First-principles data

CaSnI₄ (space group C2/m) was studied in HSEsol, where its computed band gap equals 2.72 eV.

Mg₂SiO₄ (space group Fd-3m) ((110) biaxial strain, ε = +1%) was studied in CAM-B3LYP, where its computed band gap equals 10.19 eV. In the lab, unstrained Mg2SiO4 (forsterite, Pnma) shows an optical gap of 7.5 eV (single crystal, onset of absorption, possibly excitonic, band gap may be higher, optical transmission).

Within DD-r²SCANH, MgSiF₆ (space group Fm-3m) is found to have a computed band gap of 14.70 eV.

CsNaPH (space group P3m1) (at 2 gigapascals) was studied in QSGW, where its computed band gap equals 3.22 eV.

Pt₇Ni (space group Fm-3m) (ε_biax = +2% in the (001) plane, all other strains zero) was studied in DFT (r2SCAN), where its computed band gap equals 0.00 eV.

Within DD-r²SCANH, tetragonal perovskite PbTiO₃ is found to have a computed band gap of 3.39 eV.

Lu₄Si₃GeO₁₄ (space group Pm) was studied in DFT (PBEsol), where its computed band gap equals 4.26 eV.

Within hybrid DFT (HSE06), Bi2AsS2 (space group C2/m) is found to have a computed band gap of 0.76 eV.

Within hybrid DFT (HSE06), LaPtSi₂ (space group R-3m) is found to have a computed band gap of 0.00 eV.

TlInS (space group Cmcm) ((001) biaxial strain, ε = -1.6%) was studied in r²SCAN+SOC, where its computed band gap equals 0.00 eV.

Within AM05, Ag₂TlPO₄ (space group I-42m) (keeping the Na₂TlPO₄ lattice) is found to have a computed band gap of 1.82 eV.

LaNbO₄ (space group F-43m) was studied in hybrid DFT (HSE06), where its computed band gap equals 5.90 eV. In experiments on LaNbO4 (C2/c), the optical gap is 4.35 eV (from a fit that allows for excitons, at an unstated temperature, by diffuse reflectance, on a powder).

EuPtAgGe₂ (space group I-4m2) was studied in PBEsol+U (remark: not the ground state), where its computed band gap equals 0.00 eV.

Be₂ZnSe₃ (space group Cc) ((001) biaxial strain, ε = +3.6%) was studied in DD-r²SCANH, where its computed band gap equals 3.90 eV.

BeHg₂ZnS₄ (space group P3m1) was studied in CAM-B3LYP, where its computed band gap equals 4.00 eV.

Within hybrid DFT (HSE06), Cs₂NaAsF₆ (space group Fm-3m) is found to have a computed band gap of 5.94 eV.

Within HSE12s, Ta3In (space group P4/mmm) (+0.8% uniaxial strain along [001]) is found to have a computed band gap of 0.00 eV.

Within hybrid DFT (HSE06), Pd5In (space group P-62m) is found to have a computed band gap of 0.00 eV.

Mg₄ZnO₅ (space group R-3m) was studied in mBJ, where its computed band gap equals 5.35 eV.

Within hybrid DFT (HSE06), TaAlSn (space group Imma) is found to have a computed band gap of 0.00 eV.

Within DD-r²SCANH, SiF4 (space group I-43m) (at 2 GPa) is found to have a computed band gap of 15.21 eV.

wurtzite-kesterite Ag₂ZnSiS₄ ((010) biaxial strain, ε = -1.5%) was studied in DD-r²SCANH+SOC, where its computed band gap equals 3.48 eV. Experimentally, unstrained Ag2ZnSiS4 (monoclinic, Pc) has a band gap of 3.28 eV (direct).

Ca₃PbS₄ (space group P4/mmm) was studied in mBJ, where its computed band gap equals 1.82 eV.

Within rVV10, SnC₂N₂S₂ (space group P-1) is found to have a computed band gap of 2.35 eV. Measurements on it find an optical gap of 3.37 eV (powder, diffuse reflectance).